r²SCAN+rVV10 predicts that ThNF (space group #166) has a ρ of 9.03 g/cm³ and a cohesive energy Ec of 7.07 eV per atom.
r²SCAN+rVV10 predicts that YH (space group #131) has a heat of formation of -0.59 eV per atom.
VASP (PBEsol) gives niobium-doped WS₂ with a dopant concentration of 10^20.27 cm⁻³, grown at 1100 °C and anion share 0.4 a log₁₀ of the hole density in cm⁻³ of 20.27, an acceptor ionization energy of 0.110 eV, a log₁₀ of the solubility C_sol in cm⁻³ of 20.71 and a chemical-potential supersaturation of -0.297 eV.
VASP (PBEsol) gives +0.6%-strained GaP with Zn impurities at a density of 1×10¹⁴ cm⁻³ (remark: the next with an even envelope) a level spacing ΔE (ground to next level) of 31.7 meV.
DFT-r2SCAN gives TbAl₂C₂H (space group #166) a ρ of 5.31 g/cm³ and an energy relative to competing phases of 66 meV per atom.
DFT-r2SCAN gives the (001) surface of PdPt4Si (space group I4/mcm) an E_surf of 1.36 J/m^2.
r²SCAN+rVV10 predicts that Li₂BaSnS₄ (space group #121) has a cell volume per atom of 23.6 Å³ per atom.
DFT-r2SCAN predicts that ScNi₃Ru₃P₄ (space group #6) has a heat of formation of -0.79 eV per atom.
DFT-r2SCAN predicts that Ni₂GaBi₂ (space group #164) has a compression modulus of 38 GPa.
Our DFT code (r²SCAN) gives sodium-doped SnSe with a dopant concentration of 10^18.8 cm⁻³, grown at 400 °C and anion share 1 a log₁₀ of the hole density in cm⁻³ of 19.75, an acceptor ionization energy of 0.00104 eV, a log₁₀(compensating charge density/cm⁻³) of 12.39 and a chemical-potential supersaturation of -0.279 eV.
PBE hop and exchange barriers with kinetic Monte Carlo gives Pd grown at 450 K and 0.2 ML/s on Pd(100) under a strain of +2% a proportion of atoms substituted into the seed layer by exchange of 0.0 %.
r²SCAN+rVV10 predicts that AlSbO₄ (space group #109) has a ρ of 5.80 g/cm³, an energy relative to competing phases of -110 meV per atom and a cohesive energy Ec of 5.37 eV per atom.
DFT-PBE predicts that BaAu (space group #221) has a ρ of 8.55 g/cm³, an energy relative to competing phases of 33 meV per atom, a cohesive energy Ec of 3.18 eV per atom and a DOS(EF) of 0.86 per eV per atom.
DFT-PBE predicts that CsNi₂S₄ (space group #166) has a magnetization M of 0.00 μB per atom.
r²SCAN+rVV10 predicts that Yb₂Th₃ (space group #164) has a heat of formation of 0.03 eV per atom.
DFT-HSE06 gives Li2PbF6 (space group P42/mnm) a computed Eg (direct) of 5.40 eV.
DFT-r2SCAN predicts that Si: the Si(001) surface with 2 F added, structure 4a92a6 has a total energy change from the initial state of -0.40 eV.
Our DFT code (PBE) gives the Y₃Si₅ contact to 2 × 10²⁰ cm⁻³ doped Si with Sc first and 1/3 Ga in atomic plane 1 a Schottky barrier to the conduction band of 0.253 eV, a work of separation of 2.64 J/m^2, a depth of the Fermi level in the slab's own bands of 0.00 eV and a log₁₀ ρc,p of -8.57 Ω cm².
DFT-HSE06 predicts that SrGaO(BO₃) (space group #56) has a computed band gap of 5.74 eV.
DFT-r2SCAN predicts that La₃Fe₄Si₄ (space group #139) has a ρ of 5.94 g/cm³, an energy relative to competing phases of 66 meV per atom, a cohesive energy Ec of 4.94 eV per atom and a DOS(EF) of 0.57 per eV per atom.
TASK predicts that tetragonal YOF (space group #129) has a computed band gap of 6.91 eV. Experiment gives YOF (R-3m) a band gap of 7.2 eV (powder).
DFT-r2SCAN gives the (331) surface of L21 Ru₂TaGa an E_surf of 2.99 J/m^2.
r²SCAN+rVV10 gives the (101̄0) surface of ScPo (space group #194) an E_surf of 0.68 J/m^2.
DFT-r2SCAN gives the (10-12) surface of Ti2CdN (space group P63/mmc) an E_surf of 1.92 J/m^2.
r²SCAN+rVV10 predicts that Ag₂TeCl₆ (space group #162) has a magnetization M of 0.00 μB per atom.
DFT-r2SCAN gives ErAsSe (space group Pnma) a cell volume per atom of 21.7 Å³ per atom.
r²SCAN+rVV10 predicts that ThPb4Bi (space group Cmcm) has a heat of formation of -0.22 eV per atom.
r²SCAN+rVV10 predicts that the (010) surface of PbMgI₄ (space group #10) has an E_surf of 0.24 J/m^2.
r²SCAN+rVV10 gives BaMgSi (space group P4/nmm) a cell volume per atom of 28.0 Å³ per atom. As measured, BaMgSi (P4/nmm) has a volume of 27.88 Å³/atom (diffraction).
DFT-r2SCAN predicts that LiCl·H₂O (space group #74) has a cell volume per atom of 11.2 Å³ per atom. When LiH2ClO (Cmcm) is measured, the volume is 11.26 Å³/atom (173 K, diffraction).
DFT-r2SCAN gives Sr₂Pt₂H (space group #187) a cell volume per atom of 24.0 Å³ per atom.
r²SCAN+rVV10 gives layered perovskite NaLaTiO₄ an energy relative to competing phases of 2 meV per atom.